DFT results

We ran GW (G0W0@PBE) on MgZn2Se3 (P3m1) and found that its calculated bandgap energy is 2.79 eV.
We ran DFT (LDA) on Ru2PdPtSi2 (P-6m2) and found that its calculated bandgap energy is 0.00 eV.
When epsilon-FeSi (P2_13) (biaxial ε∥ = +0.8%, (001) plane) is calculated with GW (G0W0@PBEsol), the calculated bandgap energy is 0.22 eV. Experiment gives unstrained FeSi (P213) a band gap of 0.06 eV (electrical transport).
When Mn5Fe3 (I4/mmm) is calculated with rSCAN (remark: doubtful), the calculated bandgap energy is 0.00 eV.
We ran HSE06@PBE on Hf3SnO8 (Cmmm) and found that its calculated bandgap energy is 3.83 eV.
We ran HSE06@PBE on Ga6AsN5 (P31m) and found that its calculated bandgap energy is 1.79 eV.
When SrAl2ZrO6 (I-42m) is calculated with HSE06@PBE, the calculated bandgap energy is 4.69 eV.
We ran HSE06@PBE on β-quartz GeO2 (P6_222) and found that its calculated bandgap energy is 5.13 eV. In experiments on GeO2 (rutile, P42/mnm), the band gap is 4.6 eV (single crystal, spectroscopic ellipsometry).
When ordered Na0.5Li0.5SbF6 (R-3m) (ε_biax = +1.6% in the (10-10) plane, all other strains zero) is calculated with RPBE, the calculated bandgap energy is 3.96 eV.
When MoAl3 (I4/mmm) (under uniaxial strain of -0.8% in the [110] direction) is calculated with DFT-PBE, the calculated bandgap energy is 0.00 eV. In experiments on unstrained MoAl3 (phase not stated), the band gap is 0 eV (metallic, no gap).
When ordered W0.5Mo0.5S2 (P-6m2) (+3.6% [1-100]/[0001] shear strain) is calculated with PBE+D3(BJ), the calculated bandgap energy is 0.79 eV. In experiments on unstrained W0.5Mo0.5S2 (alloy, P63/mmc), the band gap is 1.4 eV (photoluminescence at ambient conditions).
We ran DFT-r2SCAN on WVO4 (I-4m2) (at 5 GPa) and found that its calculated bandgap energy is 0.00 eV.
When 1T-HfSe2 (P-3m1) (+3% biaxial strain in the (0001) plane, other dimensions held) is calculated with PW91, the calculated bandgap energy is 0.42 eV. Experiment gives unstrained HfSe2 (P-3m1) a band gap of 1.1 eV.
When ordered Sn0.5Si0.5O2 (Cc) (under uniaxial strain of -0.5% in the [100] direction) is calculated with DFT-r2SCAN, the calculated bandgap energy is 3.39 eV.
When W2MoSe9 (P-3m1) is calculated with DFT-r2SCAN, the calculated bandgap energy is 0.00 eV.
When Cs2Pt3S2Se2 (Fmm2) is calculated with DFT-PBEsol, the calculated bandgap energy is 1.35 eV.
When PdNi3SiGe3 (Pm) is calculated with PW91, the calculated bandgap energy is 0.00 eV.
When K3InF6 (Fm-3m) is calculated with GLLB-SC, the calculated bandgap energy is 9.95 eV.
We ran r2SCANh on ordered HgS0.5Se0.5 (P3m1) (biaxial ε∥ = -3%, (0001) plane) (remark: doubtful: the k-mesh, or the interpolation on it, may be too coarse) and found that its calculated bandgap energy is 0.25 eV.
We ran HSE06@PBE on ordered Sn0.25Ge0.75Se0.5S0.5 (Pm) (biaxial ε∥ = +1.5%, (001) plane) and found that its calculated bandgap energy is 1.52 eV.
We ran mBJ on ordered InSe0.5S0.5 (Pmn2_1) and found that its calculated bandgap energy is 1.90 eV.
We ran LDA (VWN) on fluorite-type CoSi2 (Fm-3m) (ε_biax = +1.5% in the (001) plane, all other strains zero) and found that its calculated bandgap energy is 0.00 eV.
We ran HSE06@PBE on Al6Sb5As (Pm) (under uniaxial strain of +3% in the [100] direction) and found that its calculated bandgap energy is 1.22 eV.
We ran GW (G0W0@PBE) on AlN (at a pressure of 2.5 GPa) and found that its calculated bandgap energy is 5.89 eV. Experiment gives AlN (wurtzite, P63mc) at ambient pressure a band gap of 6.02 eV (298 K).
When ordered Hf0.25Ti0.75Si (Pmmm) is calculated with DFT (LDA), the calculated bandgap energy is 0.00 eV.
When ordered Mg0.75Zn0.25O (C2/c) is calculated with DFT-HSE06, the calculated bandgap energy is 4.84 eV.
We ran DFT-PBE on RbScNb2O6 (I-42m) and found that its calculated bandgap energy is 0.00 eV.
When MnFe2Co (P2/m) (ε_biax = +2% in the (001) plane, all other strains zero) is calculated with DFT-PBE, the calculated bandgap energy is 0.00 eV.
We ran HSE06@PBE on TaIrO4 (P2_1/c) (at a pressure of 5 GPa) and found that its calculated bandgap energy is 1.70 eV.
We ran DFT-PBEsol on Ti4FeS8 (C2/m) (at 10 GPa) and found that its calculated bandgap energy is 0.00 eV.
We ran HSE06@PBE on BaCl2 (P-62m) (-1% uniaxial strain along [11-20]) and found that its calculated bandgap energy is 5.84 eV.
When NbWCN (Pmm2) is calculated with DFT-r2SCAN, the calculated bandgap energy is 0.00 eV.